Cr5Al (No. 123) | DFT-PBEsol (remark: doubtful; without LO-TO splitting) | highest phonon wavenumber at q = 0 (without LO–TO splitting): 362 1/cm
ordered PbSi0.25Ge0.75 (No. 156), (10-10)-plane biaxial strain: -0.75% | SevenNet-0 (machine-learned potential) (remark: without LO-TO splitting) | highest phonon wavenumber at q = 0 (without LO–TO splitting): 287 1/cm
ordered Cd0.25Zn0.75Se0.75Te0.25 (No. 156), +1.5% uniaxial deformation along [11-20] | DFT-r2SCAN (remark: without LO-TO splitting) | highest phonon wavenumber at q = 0 (without LO–TO splitting): 225 1/cm
NbWAlCu (Pmm2) | DFT-PBEsol (remark: without LO-TO splitting) | highest phonon wavenumber at q = 0 (without LO–TO splitting): 360 1/cm
Hf2ZrGa3 (No. 65), (001)-plane biaxial strain: +2.25% | DFT-r2SCAN (remark: without LO-TO splitting) | highest phonon wavenumber at q = 0 (without LO–TO splitting): 215 1/cm
Ta10AgAu (No. 12) | DFT-r2SCAN (remark: without LO-TO splitting) | highest phonon wavenumber at q = 0 (without LO–TO splitting): 180 1/cm
tetragonal BaO2 | DFT-r2SCAN (remark: without LO-TO splitting) | highest phonon wavenumber at q = 0 (without LO–TO splitting): 911 1/cm; vs experiment: highest zone-centre phonon = 843 cm⁻¹ (powder, Raman)
Nb4Cu3 (No. 191) | DFT-PBEsol (remark: without LO-TO splitting) | highest phonon wavenumber at q = 0 (without LO–TO splitting): 294 1/cm
MoN (No. 194), +2.4% (11-20) biaxial strain, out-of-plane dimension fixed | DFT-HSE06 (remark: without LO-TO splitting) | highest phonon wavenumber at q = 0 (without LO–TO splitting): 583 1/cm
HfRh2Pt (No. 123) | HSE12 (remark: without LO-TO splitting) | highest phonon wavenumber at q = 0 (without LO–TO splitting): 225 1/cm
InSbS3 (No. 12), (100)-plane biaxial strain: +1% | HSE06+D3(BJ) (remark: without LO-TO splitting) | highest phonon wavenumber at q = 0 (without LO–TO splitting): 329 1/cm
Cs2K3NaH4F2 (C2), +1% biaxial strain in the (001) plane | DFT-PBEsol (remark: without LO-TO splitting) | highest phonon wavenumber at q = 0 (without LO–TO splitting): 866 1/cm